First-principles data

PBEsol run on Ga3InN4 (P-4m2), uniaxial strain ∥ [100]: +2.25% finished: calculated band gap = 0.78 eV [expt.: Ga3InN4 (alloy, P63mc): band gap 2.55 eV (film, 105 nm, 295 K, optical transmission)]
r2SCAN run on hexagonal ZnS, 2 GPa finished: calculated band gap = 2.91 eV [expt.: ZnS (2H, P63mc) at ambient pressure: band gap 3.91 eV (2 K, gap at Gamma)]
HSE06 run on Ga3AlPAs2Sb (P1) finished: calculated band gap = 1.42 eV
GW (G₀W₀@r2SCAN) run on Ca2ZrSnN4 (P2/m), at 4 GPa finished: calculated band gap = 2.16 eV
HSE12 run on Cu3N (P6322) finished: calculated band gap = 0.00 eV [expt.: Cu3N (phase not stated): optical gap 1.48 eV (powder, direct gap, Cu second phase present)]
r2SCAN+rVV10 run on Rh2O3(II)-type Ga2O3, uniaxial strain ∥ [001]: +1% finished: calculated band gap = 3.24 eV [expt.: unstrained Ga2O3 (C2/m): band gap 4.8 eV (approximate)]
LDA run on Ag2Cd2I3Cl3 (Cm) finished: calculated band gap = 0.79 eV
HSE06 run on austenite GaNiMn2 finished: calculated band gap = 0.00 eV
r2SCAN run on Al4SbAs3 (Pm-3m) finished: calculated band gap = 0.00 eV
HSE06 run on GaAuHf (P-6m2) (remark: doubtful: it relaxed to a cell whose proportions differ from the given one's by over 8%) finished: calculated band gap = 0.00 eV
LDA (VWN) run on rock-salt MgSe (Fm-3m) finished: calculated band gap = 1.68 eV [expt.: MgSe (zincblende, F-43m): band gap 4.0 eV]
HSE06 run on GeB2ZrS3O3 (P1) finished: calculated band gap = 3.05 eV
BLYP run on Ta2ZrHfGe2 (I4mm) finished: calculated band gap = 0.00 eV
HISS run on ZrHf3N4 (Cmmm) finished: calculated band gap = 0.00 eV
r2SCAN+D3(BJ) run on LaOI (P4/nmm) finished: calculated band gap = 3.78 eV [expt.: optical gap 4.82 eV (powder, diffuse reflectance edge)]
B3PW91 run on As2SnSe5 (P1) finished: calculated band gap = 2.03 eV
AM05 run on AlAgZr (P-6m2) finished: calculated band gap = 0.00 eV
PBEsol+D3(BJ) run on Ge3Ga3Sb3Se2S (P31m) (remark: doubtful: it relaxed to a cell whose proportions differ from the given one's by over 8%) finished: calculated band gap = 0.06 eV
HISS run on SnGaSe3 (P-31m), under biaxial strain of +0.75% in the (0001) plane finished: calculated band gap = 0.68 eV
evGW0@r2SCAN run on AuBO2 (Cc) finished: calculated band gap = 2.96 eV
AM05 run on Sr4SbBiO (I4mm) finished: calculated band gap = 0.92 eV
BEEF-vdW run on Zn3Si (Cmmm) finished: calculated band gap = 0.00 eV
HSE06+D3(BJ) run on HfSSe (P3m1), at 2 GPa finished: calculated band gap = 0.73 eV
OFR2 run on In3AgSr2 (Cm) finished: calculated band gap = 0.00 eV
LDA run on Ta4Ti4Se3S (I4mm) finished: calculated band gap = 0.00 eV
LDA run on Al3CaGe (Cm) finished: calculated band gap = 0.00 eV
sX-LDA run on AuCu (P-6m2) finished: calculated band gap = 0.00 eV
HSE06 run on Zn2BeCdS4 (P3m1), +2.25% shear, axes [1-100] and [0001] finished: calculated band gap = 2.94 eV
SCAN run on K2NaBr3 (I4/mmm) finished: calculated band gap = 4.82 eV
revPBE0 run on MgCd3Se2Te2 (Cmm2) finished: calculated band gap = 2.45 eV
HSE06 run on MgZr2ScN (P4/mmm), under biaxial strain of +1.6% in the (001) plane finished: calculated band gap = 0.00 eV
HISS+SOC run on C3Si5 (R3m) finished: calculated band gap = 0.00 eV